Calculated properties

Calculations on filled skutterudite LaFe₄Sb₁₂ with BLYP yield a mean atomic volume of 24.5 Å^3/atom.

With DFT (LDA), we obtain for Pb₂(VO)₃(SeO₃)₅ in Pnma, orthorhombic (remark: in its own antiferromagnetic order) a total magnetic moment per atom of 0.00 μ_B/atom.

Calculations on HgF in I4/mmm, tetragonal with DFT (LDA) yield a mean atomic volume of 17.0 Å^3/atom. In experiments on it, the volume is 18.25 Å³/atom (diffraction).

Calculations on γ-Si₃N₄ in Fd-3m, cubic with DFT-r2SCAN yield a lattice constant a of 7.720 Å. In the lab, it shows a = 7.738 Å (γ, spinel).

Calculations on CsSbS₂ in P2₁/c, monoclinic with rev-vdW-DF2 yield a formation energy per atom of -0.80 eV per atom.

With revPBE+D3, we obtain for delafossite LaCuO₂ a NAC-corrected ω_max at Γ of 678 1/cm.

Calculations on half-Heusler TiNiSn in F-43m, cubic with revPBE yield a longitudinal wave velocity v_l of 5.43 km/s, a shear wave velocity of 3.07 km/s and a characteristic Debye temperature Θ of 388 K. When TiNiSn (F-43m) is measured, the Debye temperature is 417 K (calorimetric, low-temperature specific heat).

With AM05, we obtain for Ti3SiC2 in P63/mmc an isotropic modulus of rigidity of 152 GPa, an isotropic modulus of elasticity E of 363 GPa, a ν_iso of 0.196, an elastic stiffness coefficient c11 of 390 GPa, an elastic stiffness coefficient c12 of 94.3 GPa and an elastic stiffness coefficient c13 of 112 GPa. In the lab, Ti3SiC2 (P63/mmc) shows a shear modulus of 133.6 GPa (298 K, ultrasonic sound velocity), a Young's modulus of 320 GPa and a Poisson's ratio of 0.2 (polycrystal).

Calculations on CeRhAs in Pnma, orthorhombic with DFT-r2SCAN yield a calculated electronic band gap of 0.07 eV.

Calculations on chalcopyrite CdSnP₂ in I-42d, tetragonal with r2SCAN+D3 yield an electronic contribution to the dielectric constant of 10.6. Experimentally, it has an electronic permittivity of 10 (chalcopyrite, 300 K, unpolarized, infrared).

With r2SCAN0, we obtain for Ru an elastic stiffness coefficient c33 of 795 GPa, an elastic stiffness coefficient c44 of 240 GPa and an elastic stiffness coefficient c66 of 238 GPa. Measurements on it find a C33 of 640.5 GPa (hexagonal, single crystal, 293 K, ultrasonic), a C44 of 189.2 GPa (hexagonal, single crystal, 293 K, ultrasonic) and a C66 of 187.4 GPa (hexagonal, single crystal, 298 K).

With vdW-DF-cx, we obtain for Ni2ZrAl in Fm-3m a lattice constant a of 6.072 Å. Measurements on it find a = 6.123 Å (Cu2MnAl type).

With B3LYP, we obtain for Li2SO4·H2O in P21 a static ε_r of 4.9. As measured, it has a static permittivity of 5.6 (298 K, component 11).

With OFR2, we obtain for vaesite (NiS₂) a spin moment per Ni atom of 0.99 Bohr magnetons. Measurements on NiS2 (Pa-3) find an ordered moment of 1.205 μB (for Ni, 1.5 K, time-of-flight neutron powder diffraction).

With MS2, we obtain for Rb4Ge(P2S6)2 in C2/c a calculated E_g^dir of 2.69 eV.

Calculations on Ce₇Ni₃ in P6₃mc, hexagonal with revPBE yield an isotropic modulus of rigidity of 17.4 GPa, an isotropic modulus of elasticity E of 45.7 GPa, a ν_iso of 0.309, an elastic stiffness coefficient c11 of 62.1 GPa, an elastic stiffness coefficient c12 of 29.1 GPa and an elastic stiffness coefficient c13 of 26.3 GPa.